Calculated properties

formula & symmetry & case & theory & remark & result & measured \\
\hline
monoclinic SrAl4O7 & C2/c & - & r²SCAN & - & electron effective mass 0.44 m_e & - \\
rhombohedral SnSb2Te4 & R-3m & - & vdW-DF3-opt2 & - & formation energy -0.17 eV/atom & formation enthalpy -143.6 kJ/mol, or -0.2126 eV/atom (powder, 298 K, EMF of concentration cells) \\
3C-SiC & - & Be on the Si site & the study of a defect (r²SCAN, against HSE06's band edges) & - & defect's formation energy in mid-gap, under the growth that favours it 3.41 eV & - \\
antiperovskite Ti3InN & - & (100) surface, slab: large & r²SCAN & - & adsorption energy of H by r2SCAN -0.744 eV & - \\
hexagonal Ni3N & P6_322 & B interstitial & r²SCAN & - & binding energy of one added B atom -0.14 eV; volume that one added B atom takes up 8.0 Å³; change of the cell's net moment with one B atom added 0.00 μB & - \\
cubic HfCo3 & Pm-3m & (111) surface & r²SCAN & - & adsorption energy of whole NH3 in r2SCAN -1.16 eV & - \\
Sr2As & I4/mmm & (100) surface & r²SCAN & - & surface energy 0.50 J/m2 & - \\
tetragonal Tl5Ag4Te4 & I4/m & neutral Ag-site vacancy, under silver-rich conditions & r²SCAN+rVV10 & - & formation energy -0.16 eV & - \\
tetragonal SrMgO2 & P4/mmm & - & r²SCAN & - & bulk modulus 114 GPa & - \\
CuInSiSe4 & I-4 & - & r²SCAN+rVV10 & - & bulk modulus 45 GPa & - \\
orthorhombic CoIr2 & Immm & (013) surface & r²SCAN & - & surface energy 2.29 J/m2 & - \\
triclinic Hg8Zn3ReTe12 & P1 & - & r²SCAN+rVV10 & - & shear modulus 14 GPa; Young's modulus 37 GPa & - \\
Cu3Au-type ScPt3 & - & - & revTPSS & - & magnetic moment 0.00 μB/atom & - \\
K2NiF4-type Sr2RuO4 & - & - & r²SCAN, harmonic & - & lowest optical phonon at Γ (negative if imaginary) by r2SCAN 111 cm⁻¹; highest phonon at Γ without the LO shift by r2SCAN 631 cm⁻¹; lowest phonon among the waves that double the cell (negative if imaginary) by r2SCAN -124 cm⁻¹; most imaginary phonon (negative, or 0 if there is none) by r2SCAN -124 cm⁻¹; top of the phonon spectrum by r2SCAN 761 cm⁻¹ & highest zone-centre phonon 695.5 cm⁻¹ (K2NiF4-type tetragonal, single crystal, 15 K, inelastic neutron scattering) \\
ternary skutterudite Rh2Ge3S3 & R-3 & (10-11) surface & r²SCAN & may be polar & surface energy 0.97 J/m2 & - \\
tetragonal CdAs2 & I4_122 & (110) surface & band alignment in G0W0 (on r²SCAN's bands) & - & ionisation energy by G0W0 4.99 eV; electron affinity by G0W0 4.05 eV & - \\